DFT results

formula; space group; case; theory; remark; calculated Eg (direct) [eV]; measured
NOCl; P21/c; at 2 GPa; HSE12; -; 3.119; -
Zr3S2SeTe3; R3; -; HISS; doubtful; 1.165; -
GaInN2; I-42d; -; HSE06; -; 1.504; In0.5Ga0.5N (alloy, wurtzite, P63mc): band gap 1.75 eV (film, 295 K, optical absorption)
SnCdPb2Te4; R-3m; -; HSE06; -; 0.914; -
TlSbF6; C2/m; +1% biaxial strain in the (001) plane, other dimensions held; HSE06; -; 5.584; -
Cs2Al2As2S; C2/m; at 4 GPa; HSE06; -; 2.444; -
AlInP2; I-42d; +3% (001) biaxial strain; rVV10; -; 1.133; Al0.5In0.5P (alloy, F-43m): smallest direct gap 2.61 eV (film, 6e+17 carriers per cm³, p-type cladding layer in laser structure, photoreflectance)
Ge2SeS2; Cc; -; revPBE0; -; 3.361; -